Computed values

| crystal | symmetry | case | theory | remark | result | measured |
|---|---|---|---|---|---|---|
| tetragonal InNi$_2$Np$_2$ | P4/mbm, no. 127 | - | HSE06 | not the ground state | density of states N(E) averaged over approximately E$_F$ ± 0.2 eV 0.607 states/eV per atom; near-E$_F$ spin polarization 30.17 %; maximum atom-resolved spin moment 3.556 Bohr magnetons | - |
| orthorhombic Bi$_2$Mg$_2$Ca | Fmmm, no. 69 | - | PBEsol+D3 | - | density of states N(E) averaged over approximately E$_F$ ± 0.4 eV 0.153 states/eV per atom | - |
| orthorhombic La$_7$Sr | Immm, no. 71 | (100) surface, slab thickness = 7.4 Å | HSE06 | - | computed band gap E$_g$ 0.00 eV | - |
| trigonal Ga$_4$NP$_2$Sb | P3m1, no. 156 | (11$\bar{2}$0) surface, slab thickness = 7.6 Å | HSE06 | - | CBM depth below vacuum 3.82 eV | - |
| FeCl4 | Cmmm | neutral Cl vacancy (2-fold site), 40-atom cell | HISS | doubtful | computed widest band gap in the vicinity of the Fermi level 0.636 eV | - |
| V2AuS4 | Imm2 | neutral Au vacancy, 35-atom cell | r2SCAN | - | mean outward displacement of first-shell atoms from the defect site -0.060 Å; largest displacement of a host atom 0.096 Å | - |
| cubic AlCuCoRu | F$\bar{4}$3m, no. 216 | (110) surface, slab thickness = 8.2 Å | r2SCAN | - | workfunction 4.57 eV | - |
| orthorhombic PdK$_2$Se$_2$ | Cmc2$_1$, no. 36 | - | SCAN+rVV10 | doubtful: it includes the strain energy of another functional's geometry | formation enthalpy -1.02 eV/atom | - |
| hexagonal Al$_3$RhMg$_2$ | P6$_3$/mmc, no. 194 | - | r2SCAN | - | formation enthalpy -0.47 eV/atom | - |
| orthorhombic Ga$_2$Pd$_5$Ba | Immm, no. 71 | (100) surface, slab thickness = 9.9 Å | r2SCAN | - | density of states N(E) averaged over approximately E$_F$ ± 0.2 eV 0.315 states/eV per atom | - |
| monoclinic ordered Ta$_{2.5}$Nb$_{0.5}$S$_4$ | Pm, no. 6 | - | r2SCAN | - | formation enthalpy -1.17 eV/atom | - |
| orthorhombic ZnPd$_2$Pt$_5$ | Pbam, no. 55 | Mn-on-Pt substitution (site 3 of 3), dopant: Mn, 5% | PBEsol | doubtful | net spin magnetic moment per cell 4.221 Bohr magnetons | - |
| cubic Fe$_2$Gd | Fd$\bar{3}$m, no. 227 | Mn-on-Fe substitution, 1 in every 16 substituted | PBEsol | - | density of states N(E) averaged over approximately E$_F$ ± 0.4 eV 1.178 states/eV per atom; near-E$_F$ spin polarization -25.33 %; net spin magnetic moment per cell 79.47 Bohr magnetons; maximum atom-resolved spin moment 6.754 Bohr magnetons | - |
| cubic SnInLaCa | F$\bar{4}$3m, no. 216 | neutral Sn on the Ca site, 32-site supercell, all Δμ = 0 relative to the elemental phases | LDA | doubtful: it includes the strain energy of another functional's geometry | formation energy E$_f$ 0.95 eV | - |
| tetragonal Rh$_5$VMg$_2$B$_2$ | P4/mbm, no. 127 | Fe-on-vanadium substitution, 1 in every 4 substituted | HSE06 | - | density of states N(E) averaged over approximately E$_F$ ± 0.4 eV 0.196 states/eV per atom; near-E$_F$ spin polarization 13.80 %; net spin magnetic moment per cell 5.931 Bohr magnetons; maximum atom-resolved spin moment 3.709 Bohr magnetons | - |
| tetragonal CuMn$_2$Ge | P4/mmm, no. 123 | neutral Cu on the Mn site, 32-site supercell, all Δμ = 0 relative to the elemental phases | PET-OMat-S (machine-learned potential) | - | formation energy E$_f$ 0.26 eV | - |
| tetragonal Ga$_3$Rh | P4$_2$/mnm, no. 136 | (100) surface, slab thickness = 12.9 Å | HSE06 | doubtful: it includes the strain energy of another functional's geometry | γ$_{surf}$ 1.54 J/m2 | - |
| FeSi-type ruthenium monosilicide | P2$_1$3, no. 198 | Sc-on-Ru substitution, 1 in every 16 substituted | r2SCAN | - | computed E$_{gap}$ (HOMO-LUMO) 0.000 eV | - |
| tetragonal GaBa$_4$ | I4/m, no. 87 | - | PBEsol | - | density of states N(E) averaged over approximately E$_F$ ± 0.4 eV 1.048 states/eV per atom | - |
| cubic AuPdLaCa | F$\bar{4}$3m, no. 216 | - | r2SCAN+SOC | - | V/N 24.2 Å^3/atom | - |
| VPd14Ga | P4/mmm | - | PBEsol | - | density of states N(E) averaged over approximately E$_F$ ± 0.4 eV 1.135 states/eV per atom | - |
| Pt$_2$Ta | - | (001)-oriented slab, about 10 Å thick, with nickel in place of the outermost platinum | r2SCAN | - | workfunction 4.57 eV | - |
| orthorhombic NiTeO$_4$ | Imma, no. 74 | neutral Li at an interstitial site, 24-site supercell, all Δμ = 0 relative to the elemental phases | r2SCAN | not the ground state | formation energy E$_f$ -2.91 eV | - |
| awaruite (FeNi$_3$) | - | - | HSE06 | - | density of states N(E) averaged over approximately E$_F$ ± 0.2 eV 0.230 states/eV per atom; near-E$_F$ spin polarization 3.09 %; maximum atom-resolved spin moment 3.524 Bohr magnetons | ordered moment = 2.75 μB (for Fe, neutron diffraction) |
| orthorhombic ordered Cd$_{0.75}$Hg$_{0.25}$O | Pmn2$_1$, no. 31 | (010) surface, slab thickness = 12.7 Å | HISS | - | E$_{vac}$ − E$_{VBM}$ 6.99 eV | - |
| K4MgCdSn2 | P-6m2 | (11-20) surface, 5.2 Å film | r2SCAN+rVV10 | - | E$_{vac}$ − E$_{VBM}$ 2.51 eV | - |
| orthorhombic K$_2$CsCl$_3$ | Immm, no. 71 | (010) surface, slab thickness = 9.8 Å | HSE06 | - | E$_{vac}$ − E$_{VBM}$ 6.84 eV | - |
| trigonal Mo$_2$FeKO$_8$ | P$\bar{3}$m1, no. 164 | - | HSE12 | - | net spin moment 0.42 μ_B/atom | - |
| tetragonal AlZnFe$_2$ | I$\bar{4}$m2, no. 119 | - | LDA | - | density of states N(E) averaged over approximately E$_F$ ± 0.2 eV 0.807 states/eV per atom; average v$_F$ 3.144 10⁵ m/s; near-E$_F$ spin polarization -40.02 %; maximum atom-resolved spin moment 2.081 Bohr magnetons | - |
| tetragonal Ir$_2$LaMg$_4$ | P4$_2$/mnm, no. 136 | - | r2SCAN | - | density of states N(E) averaged over approximately E$_F$ ± 0.4 eV 0.392 states/eV per atom | - |
| monoclinic ordered Bi$_2$Te$_{0.5}$Se$_{1.5}$S | Cm, no. 8 | - | Hartree-Fock | doubtful: it includes the strain energy of another functional's geometry | energy of mixing ΔE$_{mix}$ (reference states: Bi$_2$Te$_2$S and Bi$_2$Se$_2$S, both in space group C2/m) 2.322 meV/atom | - |
| trigonal ordered Sn$_{0.125}$Ge$_{0.125}$Si$_{0.75}$ | P3m1, no. 156 | neutral O at an interstitial site, 32-site supercell, all Δμ = 0 relative to the elemental phases | PBEsol | - | formation energy E$_f$ -2.83 eV | - |